DFT results

According to rMS-RPBEl, MnAl₁₂ in Im3̄, No. 204 has an electronic DOS in a window of about ±0.4 eV centered on the Fermi energy of 0.278 states/eV per atom.

According to rev-vdW-DF2, Ge₂ZnO₂Cl₂ in C2/m, No. 12 has a hole eff. mass (directional harmonic avg.) of 1.456 m₀.

According to DFT (r2SCAN), Ge₅Si₄C in Imm2, No. 44 ((001) biaxial strain, ε = -3%) has an atomic volume of 18.4 Å3/atom.

At the hybrid DFT (HSE06) level, SrHfTeO₆ in P312, No. 149 shows a theoretical bandgap energy of 4.72 eV.

According to hybrid DFT (HSE06), Pb₆CdS₇ in I4/mmm, No. 139 has a theoretical bandgap energy of 1.23 eV.

According to hybrid DFT (HSE06), TiRhPtZn in I4̄m2, No. 119 has an electronic DOS in a window of about ±0.4 eV centered on the Fermi energy of 0.411 states/eV per atom.

According to revTPSS, Ga2BN3 in Imm2 (at 2.5 GPa) has a hole eff. mass (directional harmonic avg.) of 0.460 m₀.

According to DFT (r2SCAN), Sc₂Ni₂Zn in Immm, No. 71 ((010) biaxial strain, ε = -1.5%) has an atomic volume of 15.4 Å3/atom.

At the DFT (r2SCAN) level, Ta4Cr2C3 in P3m1 shows an atomic volume of 12.5 Å3/atom.

According to PET-OMat-S (machine-learned potential), NiSn₄ in P3₁21, No. 152 (lattice fixed to that of IrSn₄) has a Hill shear modulus of 20.03 GPa, an aggregate Young's modulus Y (VRH) of 53.30 GPa, a C11 of 73.97 GPa, a C12 of 39.45 GPa, a C13 of 38.72 GPa and a C33 of 93.23 GPa.

According to hybrid DFT (HSE06), FePd₂Se₂ in Ibam, No. 72 (uniaxial strain ε = -2.4% along [010]) has an electronic DOS in a window of about ±0.2 eV centered on the Fermi energy of 0.344 states/eV per atom, a spin polarisation in the vicinity of the Fermi level of 15.32 % and a maximum atom-resolved spin moment of 2.816 μ_B.

According to DFT (PBEsol), MnNiGe in P63/mmc (spins 90° spiral) has a magnetic moment of 0.00 μB per atom.

At the PET-OMAD-S+D3(BJ) (machine-learned potential) level, SiN2 in Pa-3 (+2.4% biaxial strain in the (001) plane) shows a strain energy per atom of 20.21 meV per atom and an average in-plane stress (tensile positive) of 17.49 GPa.

According to mBEEF, Hf₆ZnBi₂ in P6̄2m, No. 189 has an E_form of -0.23 eV atom⁻¹.

According to DFT (PBEsol), gallium oxide in C2/m, No. 12 has a hole eff. mass (directional harmonic avg.) of 2.780 m₀.

At the DFT (LDA) level, NbW4 in I4/m shows an electronic DOS in a window of about ±0.2 eV centered on the Fermi energy of 0.400 states/eV per atom.

According to r2SCAN+rVV10, Mo2Re2S3Te5 in P3m1 (at 0.5 GPa) has a lattice parameter a of 3.418 angstrom, a unit-cell parameter c of 26.43 angstrom, a ρ_calc of 8.061 g/cc, a mean distance to the closest neighbouring atom of 2.582 angstrom, a smallest first-neighbour distance of tellurium of 2.679 angstrom and a maximum distance from Te to its first-shell neighbors of 2.715 angstrom.

At the DFT (PBEsol) level, MnNi2As in P4/mmm (-0.8% biaxial strain in the (001) plane) shows a lattice parameter a of 3.542 angstrom, a unit-cell parameter c of 3.665 angstrom, a ρ_calc of 8.927 g/cc, a mean distance to the closest neighbouring atom of 2.505 angstrom, a smallest first-neighbour distance of nickel of 2.505 angstrom and a maximum distance from Ni to its first-shell neighbors of 2.549 angstrom.

According to PET-OMat-S (machine-learned potential), RbMgCrBr₆ in P312, No. 149 has a C44 of 5.31 GPa, a Poisson's ratio (Voigt–Reuss–Hill average) of 0.290, a longitudinal acoustic velocity (polycrystalline average) of 2.626 km s⁻¹, a shear sound speed (polycrystalline) of 1.428 km s⁻¹ and a Debye temperature from elastic constants of 145.5 K.

According to DFT (r2SCAN), Sr₃NiSb₂O₉ in P3̄m1, No. 164 has an atomic volume of 12.7 Å3/atom.

In the lab, La2NiO4 (I4/mmm) shows a volume of 13.61 Å³/atom (diffraction). At the BEEF-vdW level, La₂NiO₄ in I4/mmm, No. 139 (remark: not the ground state; doubtful) shows an atomic volume of 13.8 Å3/atom.

According to DFT (r2SCAN), WNi₄Al₃ in I4/mmm, No. 139 (uniaxial strain ε = +2% along [001]) has an average transverse strain of -0.819 %.

At the r2SCAN+D3(BJ) level, C₂H₃CuClN in P2₁/m, No. 11 shows an onset energy of strong light absorption (abs. coeff. 10/μm) of 3.708 eV, an optical reflectivity at a wavelength of 589 nm of 10.55 %, a real part of the complex refractive index at 589 nm of 1.962, an extinction coefficient k at 589 nm of 0.000, a real part of the complex refractive index at 193 nm of 1.752 and an extinction coefficient k at 193 nm of 0.167.

According to hybrid DFT (HSE06), Cu₂CdSiS₂Se₂ in Fmm2, No. 42 has a theoretical bandgap energy of 1.92 eV.